Calculated properties

GW (G0W0 from r2SCAN) predicts that In2BAl2P5 [I-4m2] has a calculated E_g^dir of 1.539 eV.
r2SCANh predicts that WInO4 [P-3m1] (-2% biaxial strain in the (10-10) plane) has a calculated E_g^dir of 4.869 eV.
r2SCAN0 predicts that Cu2NbVO6 [R3] has a calculated E_g^dir of 2.412 eV.
evGW0@r2SCAN predicts that wolframite-type scandium tantalate [P2/c] has a calculated E_g^dir of 6.423 eV.
DD-RSH-CAM predicts that Sr2AlNbO6 [Fm-3m] has a calculated E_g^dir of 5.943 eV.
DFT (LDA) gives titanium orthosilicate [I-4m2] a calculated E_g^dir of 2.305 eV.
DFT-PBEsol gives indium(I) bromide [Cmcm] (-3% biaxial strain in the (010) plane) a calculated E_g^dir of 0.872 eV. As measured, unstrained InBr (Cmcm) has a smallest direct gap of 2.33 eV (2 K, polarised reflection).
hybrid DFT (HSE06) predicts that a sheet of As2Sb2STe5 has a calculated E_g^dir of 0.863 eV.